Al7InMgLa7O24 (P1) / r2SCAN / bulk modulus 183 GPa
Bi2La4Te (I4/mmm) / r2SCAN+rVV10 / modulus of elasticity in shear 30 GPa / tensile modulus 77 GPa
Zn3Dy5 (104) surface (P4/mmm) / r2SCAN / surface energy 1.09 J/m²
CdAuRb2 (Cmcm) / r2SCAN+rVV10 / average volume per atom 36.6 A^3/atom
Rh5Si3 (Pbam) / PBEsol / modulus of elasticity in shear 87 GPa / tensile modulus 231 GPa
Sc5ZrC4 (C2/m), (001) surface / r2SCAN / surface energy 1.42 J/m²
NaAcS2 (R-3m), (0001) surface / r2SCAN / surface energy 0.39 J/m²
FeTc2Ge3 (Cmmm) / r2SCAN / formation energy from the elements 0.00 eV atom⁻¹
PtGd2BaO5 (P4/mbm) / an estimate of Ce³⁺'s light (PBEsol ΔSCF and a learned potential's force constants) / predicted Stokes shift ΔS of the Ce³⁺ activator 0.36 eV / estimated spectral width of each of the two luminescence bands of trivalent cerium at room temperature 259 meV
Ir3Si5 (P2_1/c), manganese interstitial (Mn(i)) / the study of a defect (r2SCAN, against HSE06's band edges) / formation energy of the interstitial with the Fermi level at midgap, referenced to the pure element 0.88 eV
Bi16TiMg7Ca16 (P1) / r2SCAN+rVV10 / crystal density 5.65 g cm⁻³ / signed distance to the hull of all other phases (positive above) 18 meV/atom / cohesive energy per atom 3.21 eV atom⁻¹
mercury(II) tellurite (HgTeO3) (P-1) / r2SCAN / average volume per atom 15.9 A^3/atom